First-principles data

1. In₃La₄O₁₂Sc (P-1, triclinic): DFT-PBE V/N 14.4 Å³ per atom
2. θ-aluminum oxide (C2/m, monoclinic): rigid-ion Morse (force field) V/N 8.9 Å³ per atom [experiment: volume = 9.37 Å³/atom (diffraction)]
3. sulvanite-type copper niobium sulfide: DFT-PBE V/N 21.3 Å³ per atom [experiment: volume = 20.80 Å³/atom (294 K, diffraction)]
4. orthorhombic antimony triselenide (Pnma, orthorhombic): SevenNet-0+D3(BJ) (machine-learned potential) V/N 26.1 Å³ per atom [experiment: volume = 27.09 Å³/atom (diffraction)]
5. rock-salt tin arsenide (Fm-3m, cubic): DFT-PBE V/N 24.5 Å³ per atom
6. ordered Ba₀.₇₅Sr₀.₂₅ (Fm-3m, cubic): DFT-PBEsol V/N 56.4 Å³ per atom
7. AlLi₂Pd (F-43m, cubic): DFT-PBE V/N 14.2 Å³ per atom [experiment: volume = 13.72 Å³/atom (diffraction)]
8. ordered Ga₀.₅Al₀.₅P (P-4m2, tetragonal): PET-OMat-S (machine-learned potential) V/N 20.9 Å³ per atom
9. O₄TiW (Cm, monoclinic): DFT-r2SCAN V/N 12.4 Å³ per atom
10. ordered W₀.₅Mo₀.₅Si₂ (P2₁/m, monoclinic): PET-OMat-S (machine-learned potential) V/N 13.6 Å³ per atom
11. Ge₂HfPt (Pmn2₁, orthorhombic): PET-MAD-S 1.6 (machine-learned potential) V/N 18.0 Å³ per atom
12. ordered W₀.₅Mo₀.₅Se₂ (C2/m, monoclinic): r2SCAN+rVV10 V/N 20.7 Å³ per atom
13. ordered Sn₀.₂Si₀.₃Ge₀.₅ (C2, monoclinic): PET-OMat-S (machine-learned potential) V/N 24.7 Å³ per atom
14. Sn2S3Se (Pmc21): MACE-MPA-0+D3(BJ) (machine-learned potential) V/N 22.9 Å³ per atom
15. ordered GaSb₀.₂₅As₀.₅P₀.₂₅ (P-42m, tetragonal): DFT-PBEsol V/N 23.4 Å³ per atom
16. GeSSe (P3m1, trigonal): PBE+D3(BJ) V/N 20.7 Å³ per atom
17. WMo3 (C2/m): MACE-MPA-0 (machine-learned potential) V/N 15.8 Å³ per atom
18. AlB3P2Sb2 (Pm): DFT-PBE V/N 17.0 Å³ per atom
19. Si2GeC (P-4m2): GFN1-xTB (tight binding) V/N 16.3 Å³ per atom
20. Cd3F2Br4 (I4/mmm): DFT-PBEsol V/N 29.5 Å³ per atom
21. AlI₃O₉ (P6₃, hexagonal): DFT-PBEsol V/N 13.7 Å³ per atom
22. WTaSTe3 (Pm): WC V/N 23.8 Å³ per atom
23. AsCl₆KRb₂ (Fm-3m, cubic): DFT-r2SCAN V/N 31.7 Å³ per atom
24. CoCu4 (C2/m): DFT-PBEsol V/N 11.1 Å³ per atom